compound	symmetry	system	functional	remark	result	experiment
RhGe (100) surface	Pnma, no. 62	8.5 Å thick	AM05	-	workfunction 4.50 eV	-
HfMoN2	P-6m2, no. 187	-	SevenNet-0 (machine-learned potential)	-	ΔHf -0.94 eV/atom	-
half-Heusler LiZnN (110) surface	-	5.2 Å thick	HSE06@PBE	-	electron affinity χ 3.31 eV	-
SnGeSb4Te8	Cm, no. 8	isolated sheet, layer count 2	PBE+D3(BJ)	-	mean nearest-neighbor separation 2.969 Å; out-of-plane distance between the outermost atoms 24.84 Å; average layer-to-layer distance 13.72 Å	-
Janus SnSSe	P3m1, no. 156	isolated sheet, layer count 5	r2SCAN+D3(BJ)	-	mean nearest-neighbor separation 2.627 Å; out-of-plane distance between the outermost atoms 27.45 Å; average layer-to-layer distance 6.102 Å	-
stishovite (SiO2)	P42/mnm, no. 136	-	DFT (PBE)	-	calculated minimum vertical band gap 5.148 eV	optical gap 8.75 eV (single crystal, 290 K, optical absorption threshold)
H4Pb2CuO4Cl2	P4mm, no. 99	-	PBE+U	-	average volume per atom 15.1 Å³ per atom	volume 14.63 Å³/atom (diffraction)
Mn3Sn (0001) surface	P63/mmc, no. 194	8.5 Å thick	RPBE	-	density of electronic states g(E) within roughly 0.2 eV on either side of the Fermi level 0.984 states/eV per atom; spin polarization around the Fermi energy -4.28 %; largest atomic spin magnetic moment 3.039 μ_B	-
AgBiPCl	R3m, no. 160	-	PBEsol+D3	-	harmonic mean of the directional hole effective masses 0.422 m_0; Hill-averaged shear modulus GH 17.08 GPa; Young's modulus E in the Hill approximation 47.08 GPa; elastic stiffness coefficient c11 98.12 GPa; elastic stiffness coefficient c12 46.81 GPa	-
HfPtS4	P2/m, no. 10	-	HSE06@PBE	doubtful: the cell's symmetry or starting geometry may have kept it from a lower structure	calculated energy band gap 1.44 eV	-
Pd2GeSi	Pmn21, no. 31	-	MACE-MPA-0 (machine-learned potential)	without LO-TO splitting	maximum zone-center phonon frequency (no LO-TO splitting) 308 cm⁻¹	-
W2SeTe3	C2/m, no. 12	-	GLLB-SC	doubtful	harmonic mean of the directional hole effective masses 1.678 m_0	-
SnSi3CGe3	Cm, no. 8	-	SevenNet-0 (machine-learned potential)	-	θD^el 294.1 K	-
BiSbSe3	R3m	sheet, 1 layer	PBE+D3(BJ)	doubtful	ionization energy 5.66 eV	-
MoWS4	-	isolated sheet	DFT (PBEsol)	doubtful: the cell and its end members may not have kept one structure	ΔE_mix vs. isostructural 2D MoS2 and 2D WS2 -2.124 meV per atom	-
MgSiTe3	R3m, no. 160	isolated sheet, layer count 3	DFT (r2SCAN)	-	density of electronic states g(E) within roughly 0.2 eV on either side of the Fermi level 0.425 states/eV per atom	-
InGa2P2As	Cm, no. 8	V_{In}^{×}, 36-atom cell, chemical potentials of the pure elements	PET-OMat-S+D3(BJ) (machine-learned potential)	-	formation enthalpy 3.64 eV	-
monoclinic BaBiO3	C2/m, no. 12	-	DFT (r2SCAN)	-	unit cell dimension a 10.65 Å; b-axis lattice constant 6.156 Å; unit-cell parameter c 6.214 Å; density ρ 7.880 g/cm³; mean nearest-neighbor separation 2.262 Å; ∠(a, c) of the conventional cell 125.3 degrees	a = 4.354 Å (perovskite, pseudo-cubic cell parameter of monoclinic crystal, powder x-ray diffraction, on the paper's own axes); BaBiO3 (orthorhombic): density 7.88 g/cm³
CdMgZn2Te4	Pm	-	DFT (PBEsol)	-	B0 43 GPa	-
SnCuO2 (100) surface	P4/nmm, no. 129	5.7 Å thick	DFT (PBEsol)	-	mean nearest-neighbor separation 2.024 Å; slab thickness between the outermost nuclei 3.953 Å; shortest interatomic distance 1.884 Å	-
Ge2Si3	R-3m	neutral H interstitial, 30-atom cell, Si-rich	DFT (LDA)	doubtful: it includes the strain energy of another functional's geometry	formation enthalpy 1.12 eV	-
GdAlO3	R-3c, no. 167	-	r2SCAN+rVV10	-	largest atomic spin magnetic moment 6.758 μ_B	GdAlO3 (Pnma): ordered moment 6.1 μB (for Gd, below 0.83 of the Néel temperature, neutron diffraction)
γ-Ir2Zn11	-	-	DFT (PBEsol)	-	density of electronic states g(E) within roughly 0.4 eV on either side of the Fermi level 0.320 states/eV per atom	-
SnGeSe4	C2/m, no. 12	isolated sheet, 1L nanosheet	MS2	-	electron affinity χ 5.51 eV	-